Calculated properties

At the r²SCAN level, Zr$_{2}$AuGa [P4/mmm] shows an atomic volume of 19.0 Å³ per atom.
According to r²SCAN, CdSbP [C2] (+0.5% uniaxial strain along [100]) has an atomic volume of 27.0 Å³ per atom.
According to PET-OMat-S (machine-learned potential), K$_{2}$CdGeCl$_{6}$ [R3] has an atomic volume of 28.6 Å³ per atom.
According to r²SCAN, CaZnC$_{2}$N$_{4}$ [R$\bar{3}$m] (1 + 1 superlattice) has an atomic volume of 12.5 Å³ per atom.
At the PET-OMat-S (machine-learned potential) level, Ta2WMo2 [I4mm] shows an atomic volume of 16.7 Å³ per atom.
According to PET-OMat-S (machine-learned potential), Al$_{3}$BP$_{3}$N [Pmm2] has an atomic volume of 15.8 Å³ per atom.
At the PBEsol level, PdSe$_{2}$F [C222$_{1}$] shows an atomic volume of 18.4 Å³ per atom.
At the LDA level, PtGe [P2$_{1}$3] shows an atomic volume of 15.7 Å³ per atom. In the lab, PtGe (Pnma) shows a volume of 16.14 Å³/atom (diffraction).
At the r²SCAN level, ordered Ta$_{1.5}$Nb$_{1.5}$Pt [Pmm2] shows an atomic volume of 17.3 Å³ per atom.
According to Stillinger-Weber (force field), zinc blende CdS (+1% uniaxial strain along [110]) has an atomic volume of 25.0 Å³ per atom. In the lab, unstrained CdS (F-43m) shows a volume of 24.81 Å³/atom (diffraction).
At the LDA level, Heusler TiCu$_{2}$In [Fm$\bar{3}$m] shows an atomic volume of 14.2 Å³ per atom. In the lab, TiCu2In (Fm-3m) shows a volume of 15.05 Å³/atom (diffraction).
According to PBEsol, stannite-type Cu2ZnGeS4 has an atomic volume of 18.2 Å³ per atom.
At the r2SCAN+rVV10 level, Cd$_{2}$Hg$_{2}$Zn$_{3}$Te$_{7}$ [R3m] shows an atomic volume of 31.8 Å³ per atom.
At the HSE06 level, BaCu$_{2}$Si$_{2}$N [I4/mmm] shows an atomic volume of 16.7 Å³ per atom.
At the r2SCAN+D3(BJ)+SOC level, In$_{6}$N$_{3}$PAs$_{2}$ [P31m] shows an atomic volume of 20.8 Å³ per atom.
According to HSE06, LaTiNi$_{2}$Zn [I$\bar{4}$m2] has an atomic volume of 17.5 Å³ per atom.
According to r2SCAN+rVV10, Cd$_{2}$MgSe$_{2}$Te [Immm] has an atomic volume of 23.6 Å³ per atom.
According to GFN1-xTB (tight binding), ordered Ge$_{0.75}$Si$_{0.25}$ [R3m] has an atomic volume of 23.7 Å³ per atom.
According to HISS+SOC, Zn4CuGaAs [P4/mmm] has an atomic volume of 16.3 Å³ per atom.
At the r²SCAN level, Sn2TeS3 [R-3m] shows an atomic volume of 26.3 Å³ per atom.
According to PBEsol, RbReCl$_{6}$ [R$\bar{3}$] (-1% biaxial strain in the (10-10) plane) has an atomic volume of 26.0 Å³ per atom.
At the HSE06 level, NiAu$_{3}$ [P4/mmm] (-4.5% biaxial strain in the (001) plane) shows an atomic volume of 15.5 Å³ per atom.
At the HISS+SOC level, ordered MgS$_{0.8}$Te$_{0.2}$ [R3m] shows an atomic volume of 24.5 Å³ per atom.
According to MACE-MPA-0 (machine-learned potential), BaZrO$_{3}$ [I4/mcm] has an atomic volume of 15.4 Å³ per atom. Experiment gives BaZrO3 (Pm-3m) a volume of 14.73 Å³/atom (diffraction).
At the PBEsol level, Sr$_{3}$Sb$_{2}$O$_{8}$ [R$\bar{3}$m] shows an atomic volume of 15.6 Å³ per atom.
According to TM, LaAuAs [P6$_{3}$/mmc] has an atomic volume of 23.2 Å³ per atom.
At the PBEsol level, TlYTe2 [R3m] shows an atomic volume of 33.3 Å³ per atom.
At the PBEsol level, TaTiMn [Imma] (remark: doubtful: it relaxed to a cell whose proportions differ from the given one's by over 8%) shows an atomic volume of 14.5 Å³ per atom.
According to HSE06, BeZnSnSiAs$_{4}$ [I$\bar{4}$] has an atomic volume of 22.0 Å³ per atom.
At the PBEsol level, RbB$_{3}$S$_{5}$ [P1] shows an atomic volume of 21.6 Å³ per atom.
At the PET-MAD-S 1.6 (machine-learned potential) level, ordered In$_{0.4}$Ga$_{0.2}$Al$_{0.4}$N [Cm] shows an atomic volume of 12.5 Å³ per atom.
At the rigid-ion Morse (force field) level, ordered Sr$_{0.5}$Ca$_{0.5}$O [P4/mmm] (at 2 GPa) shows an atomic volume of 15.0 Å³ per atom.